{"formula": "hexagonal Mn3Pt2W3", "sg": "P-6m2, No. 187", "case": "under biaxial strain of +1.5% in the (11-20) plane", "xc": "GGA-PBEsol", "unit-cell edge length a [Å]": 5.514, "unit-cell edge length c [Å]": 4.300, "D_calc [g cm⁻³]": 16.46, "mean nearest-neighbour (NN) spacing [Å]": 2.580, "shortest Mn–neighbor distance in the first coordination shell [Å]": 2.477, "maximum first-shell bond length around manganese [Å]": 3.012}
{"formula": "orthorhombic ordered MnGa0.75Al0.25", "sg": "Pmmm, No. 47", "case": "in the unit cell of Ti4Ga3Al", "xc": "GGA-PBEsol", "density of states N(E) averaged over approximately E_F ± 0.2 eV [states/eV per atom]": 0.598, "spin polarisation in the vicinity of the Fermi level [%]": -35.77, "largest atomic spin magnetic moment [μ_B]": 2.879}
{"formula": "tetragonal Ag4AuNiSn2", "sg": "P-4m2, No. 115", "xc": "DFT-LDA", "computed electronic band gap [eV]": 0.00}
{"formula": "hexagonal boron nitride", "case": "under biaxial strain of +1% in the (0001) plane", "xc": "rev-vdW-DF2", "average volume per atom [Å³/atom]": 9.1, "observed": "unstrained BN (P63/mmc): volume 9.04 Å³/atom (diffraction)"}
{"formula": "3C-silver", "xc": "GGA-PBEsol", "second-order elastic constant C44 [GPa]": 53.60, "ν_H": 0.365, "polycrystalline longitudinal sound velocity [km s⁻¹]": 3.920, "polycrystalline transverse sound velocity [km s⁻¹]": 1.807, "Debye characteristic temperature from elastic data [K]": 237.4, "observed": "C44 46 GPa (fcc, single crystal), Poisson's ratio 0.38 (298 K), longitudinal speed of sound 3640 m/s, or 3.64 km/s, transverse speed of sound 1660 m/s, Debye temperature 225 K (fcc)"}
{"formula": "monoclinic Pb3Se5Sn2", "sg": "C2/m, No. 12", "xc": "SCAN", "remark": "doubtful: the gap is so narrow that the bands may be crossed or inverted", "computed electronic band gap [eV]": 0.05}
{"formula": "MnZnOS", "sg": "P3m1", "xc": "PBE+U", "reciprocal of the direction-averaged inverse hole effective mass [mₑ]": 0.382, "largest atomic spin magnetic moment [μ_B]": 4.513}
{"formula": "ZnHgS2", "sg": "P3m1", "case": "on the lattice of CdHgS2", "xc": "optB88-vdW", "second-order elastic constant C33 [GPa]": 75.43, "second-order elastic constant C44 [GPa]": 15.83, "ν_H": 0.272, "polycrystalline longitudinal sound velocity [km s⁻¹]": 3.272, "polycrystalline transverse sound velocity [km s⁻¹]": 1.830, "Debye characteristic temperature from elastic data [K]": 202.7}